{"formula": "PbSnS₂", "sg": "Amm2, No. 38", "case": "(001)-plane biaxial strain: +2%, cell clamped out of plane", "xc": "HSE06 hybrid DFT", "remark": "doubtful: the k-points may have missed a band edge, or a crossing of bands", "theoretical Eg (direct) [eV]": 1.715}
{"formula": "C₂Cl₄N₃P", "sg": "Cmcm, No. 63", "xc": "HSE06+D3(BJ)", "theoretical Eg (direct) [eV]": 4.889}
{"formula": "BeHg3S4", "sg": "P-43m", "case": "-1.2% biaxial strain in the (001) plane", "xc": "M06-SX", "theoretical Eg (direct) [eV]": 1.711}
{"formula": "Na₂PtC₆N₆", "sg": "P3̄1m, No. 162", "case": "under biaxial strain of +1.5% in the (0001) plane", "xc": "r2SCANh", "theoretical Eg (direct) [eV]": 6.885}
{"formula": "disilicon hexaiodide", "sg": "R3̄, No. 148", "xc": "HSE06+D3", "theoretical Eg (direct) [eV]": 4.024, "G_VRH [GPa]": 2.42, "Hill-averaged Young's modulus [GPa]": 6.09, "C11 [GPa]": 8.68, "C12 [GPa]": 2.44, "C13 [GPa]": 1.54}
{"formula": "Hf2GeSiO8", "sg": "I-4", "xc": "HSE06@PBE", "theoretical Eg (direct) [eV]": 6.744}
{"formula": "AlBNP", "sg": "C2/m, No. 12", "case": "P = 10 GPa", "xc": "MN15-L", "theoretical Eg (direct) [eV]": 1.844}
{"formula": "K2CdSiTe4", "sg": "I-42m", "xc": "MS1", "theoretical Eg (direct) [eV]": 1.641}
{"formula": "C₆H₁₃ClN₂", "sg": "Cmc2₁, No. 36", "xc": "HSE06+D3(BJ)", "theoretical Eg (direct) [eV]": 6.199}
{"formula": "RbKAuP", "sg": "P2₁/m, No. 11", "xc": "MVS", "theoretical Eg (direct) [eV]": 1.305}
{"formula": "Mg₂SnS₄", "sg": "I4̄2m, No. 121", "xc": "GW (G₀W₀@r2SCAN)", "theoretical Eg (direct) [eV]": 4.389, "measured": "Mg2SnS4 (orthorhombic, Pnma): band gap = 2.05 eV (approximate)"}
{"formula": "2H-barium nickel trioxide", "sg": "P6₃/mmc, No. 194", "case": "under biaxial strain of +1% in the (0001) plane", "xc": "HSE06 hybrid DFT", "theoretical Eg (direct) [eV]": 3.237, "strain energy per atom [meV atom⁻¹]": 1.532, "average in-plane stress (tensile positive) [GPa]": 2.116}
{"formula": "KAlBiH", "sg": "P3m1, No. 156", "xc": "r2SCAN50", "theoretical Eg (direct) [eV]": 3.590}
{"formula": "C₂H₆Zn", "sg": "P2₁/c, No. 14", "case": "P = 2 GPa", "xc": "evGW@r2SCAN", "theoretical Eg (direct) [eV]": 7.396}
{"formula": "Y₄Hf₃Zr₃O₁₈", "sg": "Cm, No. 8", "case": "P = 5 GPa", "xc": "DD-r2SCANH", "theoretical Eg (direct) [eV]": 5.327}
{"formula": "indium(II) sulfide", "sg": "I4/mmm, No. 139", "case": "P = 1 GPa", "xc": "HSE06 hybrid DFT", "theoretical Eg (direct) [eV]": 1.853, "measured": "InS (β, orthorhombic) at ambient pressure: smallest direct gap = 2.58 eV"}
{"formula": "S", "sg": "P21/c", "case": "at 1.5 GPa", "xc": "HSE06+D3", "theoretical Eg (direct) [eV]": 3.340}
{"formula": "Cu₂ZnCdGa₂S₆", "sg": "P1, No. 1", "case": "under biaxial strain of -2.4% in the (001) plane", "xc": "evGW0@PBEsol", "theoretical Eg (direct) [eV]": 1.367}
{"formula": "ferroelectric LiNbO3", "sg": "R3c", "xc": "DFT (PBEsol)", "theoretical Eg (direct) [eV]": 3.527, "measured": "smallest direct gap = 4.3 eV (single crystal, 298 K, direct transition)"}
{"formula": "zinc selenogallate", "sg": "Fd3̄m, No. 227", "case": "-4.5% strain along [110], no Poisson relaxation", "xc": "HSE06 hybrid DFT", "theoretical Eg (direct) [eV]": 1.418, "strain energy per atom [meV atom⁻¹]": 19.87, "stress along the uniaxial loading direction (positive for tension) [GPa]": -6.511, "measured": "unstrained ZnGa2Se4 (defective stannite, I-42m): band gap = 2.32 eV (single crystal, 298 K, optical absorption)"}
{"formula": "SrPbW₂O₈", "sg": "I4̄, No. 82", "case": "using the BaSrW₂O₈ cell parameters", "xc": "HSE06 hybrid DFT", "theoretical Eg (direct) [eV]": 5.351, "hole eff. mass (directional harmonic avg.) [m0]": 2.793}
{"formula": "Cs₂BaZn₂Te₄", "sg": "C2/m, No. 12", "xc": "HSE06 hybrid DFT", "theoretical Eg (direct) [eV]": 2.156}
{"formula": "Pb₂HgS₂Te", "sg": "I4̄m2, No. 119", "xc": "PBEsol+SOC", "theoretical Eg (direct) [eV]": 0.602}
{"formula": "SrPbMo2O8", "sg": "I-4", "case": "-1.6% uniaxial strain along [001]", "xc": "RS-DDH", "theoretical Eg (direct) [eV]": 5.268}